Simulation summary

Task: estimate the PBE0@PBE result for MgZn5Te6 (space group P3m1).
Answer: calculated direct gap Eg,dir 2.921 eV

Q: What does HSE12 give for Mg2HgZn2Te5 (space group R3m)?
A: The calculated direct gap Eg,dir is 1.703 eV.

Task: estimate the HSE06@PBE result for Rb3SbBr6 (space group Fm-3m) (at 3 GPa).
Answer: calculated direct gap Eg,dir 3.494 eV

Q: What does PBEsol give for Cu2InAlO4 (space group P2/m)?
A: The calculated direct gap Eg,dir is 1.160 eV.

Task: estimate the HSE06 result for SrSi2-type barium silicide (at 1.5 GPa).
Answer: calculated direct gap Eg,dir 0.371 eV
As measured, BaSi2 (Pnma) has a smallest direct gap of 1.39 eV (film, 500 nm, 295 K, direct absorption edge from photocurrent spectrum).

Q: What does HSEsol give for wurtzite-stannite Cu2ZnGeS4 (space group Pmn21) (+0.8% uniaxial strain along [010])?
A: The calculated direct gap Eg,dir is 1.743 eV.
Experimentally, unstrained Cu2ZnGeS4 (Pmn21) has a smallest direct gap of 2.38 eV (300 K, electrolyte electroreflectance).

Task: estimate the HSE12s result for tetragonal BaTiO3 (space group P4mm).
Answer: calculated direct gap Eg,dir 3.947 eV
In experiments on BaTiO3 (P4mm), the smallest direct gap is 3.13 eV (tetragonal, single crystal, 298 K, from k^2 extrapolation, optical absorption edge).

Q: What does CAM-B3LYP give for BaLaNSe (space group Pca21)?
A: The calculated direct gap Eg,dir is 5.032 eV.

Task: estimate the HSE06+D3 result for C2HgN2Se2 (space group C2/m) (at 2 GPa).
Answer: calculated direct gap Eg,dir 3.022 eV and hole effective mass mh* harmonically averaged over directions 0.873 m₀

Q: What does HSE06 give for Tl2LiGaF6 (space group Fm-3m)?
A: The calculated direct gap Eg,dir is 5.457 eV.

Task: estimate the HSE06 result for InSeO3F (space group P-1).
Answer: calculated direct gap Eg,dir 5.288 eV

Q: What does LDA give for GeClF3 (space group Cmc21) (at 3 GPa)?
A: The calculated direct gap Eg,dir is 4.264 eV.

Task: estimate the rVV10 result for CH4N2Se (space group P-421m) (+1% biaxial strain in the (001) plane).
Answer: calculated direct gap Eg,dir 3.318 eV

Task: estimate the TM result for NaCu2VS4 (space group P-42m).
Answer: calculated direct gap Eg,dir 1.189 eV

Task: estimate the TM result for CsAlAsH (space group P3m1) (+2.4% biaxial strain in the (0001) plane, other dimensions held).
Answer: calculated direct gap Eg,dir 1.820 eV

Q: What does HSE06 give for Ga4Al3P2As5 (space group Imm2) (at 1 GPa)?
A: The calculated direct gap Eg,dir is 2.092 eV.

Q: What does HSE06@PBE give for YAuO2 (space group P63/mmc) (+1.5% uniaxial strain along [11-20])?
A: The calculated direct gap Eg,dir is 3.405 eV.

Q: What does HSE06 give for Pb2Zn3S5 (space group R3m) (at 3 GPa)?
A: The calculated direct gap Eg,dir is 1.687 eV.

Q: What does HSE06 give for SbGaN2 (space group P3m1) (at 3 GPa)?
A: The calculated direct gap Eg,dir is 0.901 eV.

Q: What does LDA give for ordered CaTe0.8Se0.2 (space group C2/m)?
A: The calculated direct gap Eg,dir is 2.228 eV.

Task: estimate the r2SCAN result for SrZrTeO6 (space group P312) (at 6 GPa).
Answer: calculated direct gap Eg,dir 3.556 eV

Q: What does rev-vdW-DF2 give for Bi2S2Te (space group Immm)?
A: The calculated direct gap Eg,dir is 0.667 eV.

Q: What does r²SCAN+D3(BJ) give for In6Se5S (space group P3m1)?
A: The calculated direct gap Eg,dir is 0.854 eV.

Task: estimate the HSE06 result for Na2ZnTiTe4 (space group I-4).
Answer: calculated direct gap Eg,dir 2.033 eV and hole effective mass mh* harmonically averaged over directions 0.863 m₀